DFT results

1. CuAl2-type chromium diantimonide (I4/mcm), neutral point defect Li_i, calculated in a cell of 24 atoms: r2SCAN electronic DOS in a window of about ±0.4 eV centered on the Fermi energy 0.516 states/eV per atom, degree of spin polarisation around EF 21.15 %, total spin moment per cell 17.36 Bohr magnetons, largest local spin magnetic moment μ_spin 3.102 Bohr magnetons
2. TaNb2CN2 (Imm2), (010) surface, 4.4 Å film: PBE electronic DOS in a window of about ±0.2 eV centered on the Fermi energy 0.372 states/eV per atom
3. Sb2SSeTe (P21/m), sheet, 1 layer: PBE+D3 E_vac − E_CBM 4.2 eV
4. (11-20) CuPt-ordered Ga2PAs surface, thickness t = 4.0 Å: PBE+D3(BJ)+SOC E_vac − E_CBM 3.6 eV
5. GaAl3N4 (P3m1): PBEsol cell volume per atom 11 Å³ per atom
6. PbGeCTe (P3m1): LDA electronic DOS in a window of about ±0.2 eV centered on the Fermi energy 0.230 states/eV per atom, Fermi-surface average of vF 12.80 10⁵ m/s
7. Al3GaO6 (R3): PBEsol theoretical largest spacing between adjacent energy levels near the Fermi level 4.774 eV, theoretical energy of the lowest unoccupied state relative to the highest occupied state 4.774 eV [measured: Al3GaO6 (alloy, R-3c): band gap = 7.88 eV (film, XPS energy-loss onset)]
8. rock salt magnesium sulphide (Fm-3m), neutral point defect Mg_i, 54-atom host supercell, Mg-rich regime: PET-OMat-S (machine-learned potential) formation energy E_f 4.1 eV
9. (111) In3Lu surface (Pm-3m), thickness t = 10.3 Å: PBE (remark: doubtful) electronic DOS in a window of about ±0.2 eV centered on the Fermi energy 0.467 states/eV per atom
10. Cd4CsP3 (R-3m): PBE+D3(BJ) (remark: doubtful: the gap is so narrow that the bands may be crossed or inverted) theoretical energy band gap 0.0 eV
11. Au (Fm-3m), (111) surface, 11.8 Å film: PBE+D4 (remark: doubtful: it includes the strain energy of another functional's geometry) surface energy σ 1.3 J m-2 [measured: Au (fcc, Fm-3m): mean surface energy = 1.4 J/m²]
12. (11-20) Zn3S2Se surface (P3m1), thickness t = 5.8 Å: PBE+D3(BJ) ionization potential 5.8 eV
13. alpha-cristobalite SiO2 (P41212), (100) surface, 5.0 Å film: PBEsol E_vac − E_CBM 2.9 eV [measured: SiO2 (amorphous): electron affinity = 0.9 eV (298 K)]
14. Co (Fm-3m), (110) surface, 7.4 Å film: PBEsol electronic DOS in a window of about ±0.2 eV centered on the Fermi energy 1.071 states/eV per atom, degree of spin polarisation around EF -70.58 %, largest local spin magnetic moment μ_spin 1.879 Bohr magnetons
15. (100) Zn4MgO5 surface (C2/m), thickness t = 4.3 Å: SevenNet-0 (machine-learned potential) surface energy σ 1.6 J m-2
16. AlGa3In2Sb6 (P1), point defect Te_Sb (site 5 of 6), 1 out of 12: r2SCAN length of lattice vector a 4.493 Å, lattice parameter b 7.744 Å, c-axis lattice parameter 11.76 Å, doped-site bond distance d_avg, averaged over the 4 nearest neighbours 2.837 Å, volume change per atom 1.627 %
17. B3As2Sb (Imm2), point defect Ge_As, 1 out of 10: MACE-MPA-0 (machine-learned potential) substitutional energy 0.7 eV
18. Mg4TeS3 (Pm-3m): PET-OMAD-S (machine-learned potential) cell volume per atom 20 Å³ per atom
19. Cr2SeTe (P4mm), isolated sheet, thickness 1 layer: rev-vdW-DF2 (remark: doubtful) E_vac − EF 4.0 eV
20. CdZnS2 (R3m), (11-20) surface, 7.9 Å film: PBEsol surface energy σ 0.4 J m-2
21. (001) PdTh surface (Pnma), thickness t = 5.8 Å: r2SCAN E_vac − EF 2.9 eV
22. CoC2N2S2 (C2/m): r2SCANh (remark: doubtful: the step to a band edge, which was taken from another method's bands, may not hold here) theoretical energy band gap 1.1 eV [measured: band gap = 3.2 eV (powder, diffuse reflectance)]
23. Co2Ni2SiGe (Pm): MACE-MPA-0 (machine-learned potential) compression modulus 192 GPa
24. WMo3Se6Te2, isolated sheet: PBE effective mass of electrons 0.51 mₑ